Calculations on Nb₄GePN₂ in P-6m2 with DFT (PBEsol) yield a resistivity at 300 K of 33.7 μΩ cm.

With optPBE-vdW, we obtain for ordered Cd₀.₅Zn₀.₅Se₀.₇₅Te₀.₂₅ in Cm a calculated band gap of 0.69 eV.

With HSE06 hybrid DFT, we obtain for TaPd₃ intermetallic in Pmmn a formation energy of -0.61 eV per atom. Measurements on TaPd3 (I4/mmm) find a formation enthalpy of -144.4 kJ/mol (direct synthesis calorimetry at 1473 K).

With TM, we obtain for Cu₂ZnGeSe₂Te₂ in Fmm2 (in the unit cell of Cu₂CdGeSe₂Te₂) a density of states within about 0.2 eV of the Fermi level of 0.114 states/eV per atom.

With DFT (PBEsol), we obtain for the gallium aluminum arsenide GaAl₅As₆ in P-4m2 a lowest optical phonon at the zone centre (negative if imaginary) of 59.15 cm⁻¹, a mean lattice thermal conductivity at 300 K of 39.87 W/(m K), a lattice thermal conductivity across the c axis at 300 K of 43.93 W/(m K), a lattice thermal conductivity along the c axis at 300 K of 31.75 W/(m K) and a mean lattice thermal conductivity at 300 K with a single isotope of each element of 40.08 W/(m K).

With MACE-MPA-0 (machine-learned potential), we obtain for Sr₂Ag₂Al intermetallic in Immm (remark: without LO-TO splitting) a highest zone-center phonon frequency of 203 cm⁻¹.

With DFT-LDA, we obtain for MgLaZn2In in I-4m2 a density of states within about 0.2 eV of the Fermi level of 0.568 states/eV per atom.

With DFT (PBEsol), we obtain for CF-type CaAl₂O₄ a calculated band gap of 4.82 eV.

Calculations on ZrSiC₂ in P3m1 (under biaxial strain of +1.2% in the (0001) plane) with r2SCAN meta-GGA yield a lattice constant a of 3.419 Å, a lattice constant c of 5.343 Å, a density of 4.401 g/cm³, a mean distance to the nearest neighbour of 1.958 Å, a shortest distance from Si to its first shell of neighbours of 1.848 Å and a longest distance from Si to its first shell of neighbours of 2.035 Å.

With r2SCAN meta-GGA, we obtain for the sodium bismuth telluride NaBiTe₂ in R3m a lowest optical phonon at the zone centre (negative if imaginary) of 62.96 cm⁻¹.

Calculations on the strontium magnesium silicide SrMg₂Si₂ in I4/mmm with r2SCAN meta-GGA (remark: doubtful: two programs disagree under PBEsol) yield a resistivity times mean free path, ρλ (mean over directions) of 40.67 10⁻¹⁶ Ω m² and a resistivity times mean free path, ρλ (along c) of 36.72 10⁻¹⁶ Ω m².

With DFT (PBEsol), we obtain for Mg3ZnSe4 in P-43m a hole mass (harmonic mean over directions) of 0.416 m_e, a shear modulus (Hill average) of 17.22 GPa, a Young's modulus (Hill average) of 46.47 GPa, an elastic constant C11 of 64.75 GPa and an elastic constant C12 of 44.50 GPa.

Calculations on Ti8Pd in I4/mmm with DFT (PBEsol) yield a lowest optical phonon at the zone centre (negative if imaginary) of -90.59 cm⁻¹.

With DFT (PBEsol), we obtain for RbB₃S₅ in P1 a mean electron effective mass of 1.07 electron masses.

With r2SCAN meta-GGA, we obtain for V₆RuPd intermetallic in Pm-3 an electron-phonon coupling constant λ of 0.284 and an electrons' mean free path at 300 K of 5.875 nm.

With HSE06 hybrid DFT, we obtain for Ta2Ag in I4/mmm a formation energy of 0.18 eV per atom.

With DFT (PBEsol), we obtain for YCo₂SiAs in I4mm a density of states within about 0.2 eV of the Fermi level of 0.704 states/eV per atom, a spin polarisation near the Fermi level of 30.02 % and a largest spin moment on one atom of 0.386 μB.

Calculations on ordered In₀.₈Ga₀.₂P₀.₆Sb₀.₄ in R3m (under biaxial strain of +0.8% in the (11-20) plane) with BLYP+D3 yield a volume of 30.2 Å³ per atom.

Calculations on Sr₄AsI₅ in C2/m with HSE06 hybrid DFT yield a formation energy of -1.86 eV per atom.

With DFT (PBEsol), we obtain for ordered CaHf₀.₅Zr₀.₅Sb₀.₅P₁.₅ in Pm (at 1 GPa) a volume of 21.6 Å³ per atom.

Calculations on ordered VSi₀.₇₅Ge₀.₂₅S in I-42m with rev-vdW-DF2 yield a density of states within about 0.4 eV of the Fermi level of 0.637 states/eV per atom.

With DFT (PBEsol), we obtain for TaFeRh₂ intermetallic in P4/mmm a net magnetic moment of 0.42 μB per atom.

Calculations on ScPt₆In intermetallic in P4/mmm with WC yield a density of states within about 0.2 eV of the Fermi level of 0.678 states/eV per atom.

Calculations on RbMg₄SbBi₂ in P4/mmm (in the unit cell of CsMg₄SbBi₂) with r2SCAN meta-GGA (remark: doubtful: two programs disagree under PBEsol) yield a mean electronic relative permittivity of 8.505 and a long-wavelength refractive index (mean over directions) of 2.916.

Calculations on the lanthanum tin oxide La₃SnO in Pm-3m with AM05 yield a density of states within about 0.2 eV of the Fermi level of 0.950 states/eV per atom, a shear modulus (Hill average) of 39.69 GPa, a Young's modulus (Hill average) of 101.4 GPa, an elastic constant C11 of 135.3 GPa, an elastic constant C12 of 46.20 GPa and an elastic constant C44 of 36.74 GPa.

With DFT (PBEsol), we obtain for ordered AgAlSeTe₀.₅S₀.₅ in P1 a formation energy of -0.54 eV per atom.

Calculations on Mg₂Zn₄SeS₄Te in P3 with PET-MAD-S 1.6 (machine-learned potential) yield a bulk modulus of 61 GPa.

With vdW-DF-cx, we obtain for PtNi₂Co₃ intermetallic in P4/mmm (remark: doubtful: it includes the strain energy of another functional's geometry) a formation energy of 0.04 eV per atom.

With PET-OMat-S (machine-learned potential), we obtain for ZrNb₃C₂N₂ in P4/mmm a volume of 11.6 Å³ per atom.

With PET-OMat-S+D3(BJ) (machine-learned potential), we obtain for CuSiO3 in Pmma (-1.5% uniaxial strain along [010]) (remark: not the ground state) a lowest optical phonon at the zone centre (negative if imaginary) of 73.16 cm⁻¹.

With DFT-LDA, we obtain for PbBrI in R-3m (under biaxial strain of +1% in the (0001) plane) a volume of 35.9 Å³ per atom.

Calculations on Ga₃P₂As in C222 with DFT (PBEsol) yield a volume of 20.9 Å³ per atom.